Simulation summary

SnGe4SeTe4(11-20) surface (R3m, No. 160), 8.4 Å thick / PBE / electron affinity (EA): 4.0 eV
Ge2N2O(010) surface (Cmc21, No. 36), 11.7 Å thick / PBE / electron affinity (EA): 4.9 eV
CsRbSnF6(11-20) surface (P3m1, No. 156), 12.4 Å thick / revPBE / electron affinity (EA): 2.7 eV
MgZnSe2 (P63mc), (10-10) surface, 10.8 Å film / LDA / electron affinity (EA): 4.4 eV
Sn2SeS3, neutral antisite tin on the selenium sublattice in a sheet, calculated in a cell of 36 atoms / PBE (remark: doubtful) / electron affinity (EA): 5.0 eV
CdInAlO4 (R3m), (11-20) surface, 5.0 Å film / PBE / electron affinity (EA): 4.7 eV
Al2PAs(11-20) surface (R3m, No. 160), 9.9 Å thick / PBE / electron affinity (EA): 4.6 eV
CaH2O2 (P-3m1, No. 164), isolated sheet, number of layers: 1 / HSE06@PBE / electron affinity (EA): 1.0 eV
HfSiO4(010) surface (Cmmm, No. 65), 13.0 Å thick / SCAN / electron affinity (EA): 5.6 eV
rhombohedral BiI3 (R-3), sheet, 4 layers / LDA / electron affinity (EA): 4.3 eV
CdCl2, isolated sheet / PBEsol / electron affinity (EA): 4.0 eV
BN (F-43m), (110) surface, 15.3 Å film / r2SCAN+rVV10 / electron affinity (EA): 3.8 eV; vs measured: BN (cubic, F-43m): electron affinity -0.3 eV
beta-GaS (P63/mmc), sheet, 2 layers / HSE06@PBE / electron affinity (EA): 3.6 eV
GaSe, isolated sheet / HSE03 / electron affinity (EA): 3.7 eV
SrZrO2(11-20) surface (R3m, No. 160), 5.5 Å thick / LDA / electron affinity (EA): 2.0 eV
SiO2, (001) film, about 9 Å thick / PBEsol / electron affinity (EA): 4.4 eV
romarchite (SnO), isolated sheet, number of layers: 2 / vdW-DF-cx / electron affinity (EA): 3.4 eV; vs measured: SnO (P4/nmm): electron affinity 3.8 eV (printed film about 4 nm thick, UPS)
BiSb3Se6, isolated sheet / HSE03 / electron affinity (EA): 4.8 eV
rock salt RbCl(001) surface (Fm-3m, No. 225), 16.7 Å thick / LDA / electron affinity (EA): 1.7 eV; vs measured: RbCl (Fm-3m): electron affinity 0.5 eV (film, photoelectric yield with synchrotron radiation)
Sn4SSe2Te (Pm, No. 6), isolated sheet, number of layers: 1 / HSE06@PBE / electron affinity (EA): 3.3 eV
Na2HgO2, slab model of the (110) surface, approximately 7 Å thick / PBE+D3(BJ) / electron affinity (EA): 2.9 eV
β-AlGaO3(100) surface, 11.8 Å thick / HSE06@PBE / electron affinity (EA): 3.4 eV
InI(001) surface (Cmcm, No. 63), 7.0 Å thick / HSE06 / electron affinity (EA): 3.2 eV
3R-MoS2 (R3m), sheet, 1 layer / PBE+D3(BJ) / electron affinity (EA): 4.2 eV; vs measured: MoS2 (P63/mmc): electron affinity 4 eV